Computed values

PbCuAsO4 [P-1, triclinic]
functional: HSE06
computed band gap: 3.29 eV

ordered In0.25Ga0.75N [Cm, monoclinic]
functional: r2SCAN+rVV10
enthalpy of formation: -0.52 eV per atom

La2Zn5In intermetallic [Cmcm, orthorhombic]
functional: r2SCAN
net magnetization: 0.00 μB per atom

strontium bismuth oxide (Sr2BiO4) [Pbam, orthorhombic], (1 3 0) surface
functional: r2SCAN
surface formation energy: 0.63 J m⁻²

half-Heusler TiPtGe [F-43m]
functional: derived from HSE06, and from the study of doping limits (r2SCAN, against HSE06's band edges)
width of the Fermi-level window between the doping limits: 1.92 eV

sodium yttrium sulfide (NaYS4) [P4/nbm, tetragonal]
functional: the study of doping limits (r2SCAN+rVV10, against HSE06's band edges)
p-type dopability limit above the valence band edge: -0.77 eV
depth of the n-type pinning level below the bottom of the conduction band: 1.18 eV
min(n-type doping limit below CBM, p-type doping limit above VBM): -0.77 eV

La6As5Se [C2/m, monoclinic]
functional: PBEsol
net magnetization: 0.00 μB per atom

lithium barium tungsten oxide (Li2Ba5W3O15) [P63mc, hexagonal]
functional: r2SCAN
atomic volume: 13.7 Å^3/atom
measured: volume 13.64 Å³/atom (diffraction)

MgZr3Zn4 intermetallic [I4/mmm, tetragonal], (0 0 1) surface
functional: the study of adsorption in HSE06+D4 (starting from r2SCAN's structures)
S adsorption energy (HSE06+D4): -3.46 eV

thallium lanthanum telluride (TlLaTe4) [P4/nbm, tetragonal]
functional: HSE06
computed minimum direct band gap: 1.74 eV
computed E_gap with SO coupling: 0.73 eV

TmPt2Si [Pnma], (100) surface
functional: r2SCAN
surface formation energy: 1.67 J m⁻²

(3 1 0)-oriented tetragonal Nb5Ge3 surface
functional: r2SCAN
surface formation energy: 2.19 J m⁻²

(20-23)-oriented Zr4SiC3 surface [P63/mmc, hexagonal]
functional: r2SCAN
surface formation energy: 2.30 J m⁻²

BaTi5O11 [P21/c], interstitial Cu
functional: the study of a defect (r2SCAN, against HSE06's band edges)
ΔHf of the defect at EF = E_VBM + Eg/2 in its most favorable growth limit: -0.53 eV
formation energy of interstitial Cu at mid-gap, referenced to elemental Cu: -0.53 eV

magnesium rhodium silicide (Mg2Rh3Si) [Cmmm, orthorhombic], (0 1 0) surface
functional: RPBE
Ead of O using RPBE: -0.21 eV
*CO adsorption energy ΔE from RPBE: -1.95 eV
RPBE adsorption energy difference ΔE_O − ΔE_CO: 1.741 eV

vanadium carbide (V4C3) [Cmmm, orthorhombic], (2 0 1) surface
functional: r2SCAN
workfunction: 4.25 eV

Tl2CdGeTe4 [I-42m, tetragonal]
functional: HSE06+D3
enthalpy of formation: -0.31 eV per atom

YAlO3 [Pnma]
functional: an estimate of Ce³⁺'s light (r2SCAN+U ΔSCF and a learned potential's force constants, scaled to measurement)
predicted energy of the 5d–4f luminescence of Ce³⁺: 3.96 eV

InGa2AlO6 [Pna21]
functional: HSE06
atomic volume: 10.8 Å^3/atom

iron indium titanium oxide (FeIn3Ti2O10) [P21, monoclinic]
functional: r2SCAN+U
net magnetization: 0.00 μB per atom

Na2Pb(BO3)2 [R-3]
functional: HSE06
computed minimum direct band gap: 3.86 eV

(0001)-oriented La2NCl surface [R-3m, rhombohedral], slab: large
functional: r2SCAN
r²SCAN ΔE_ads(O): -3.04 eV

triclinic NiV2O6, face: (1 0 0)
functional: r2SCAN+U
O₂ evolution overvoltage: 1.08 V
free energy change from *OH to *O: 2.21 eV
OH adsorption free energy: 2.31 eV

Zn2Ge3O8 [P4332, cubic]
functional: r2SCAN for the defects, against the other code's G0W0 band edges
p-type limit of EF − EV(G0W0): 2.92 eV
depth of the n-type pinning level below the G₀W₀ quasiparticle CBM: -0.14 eV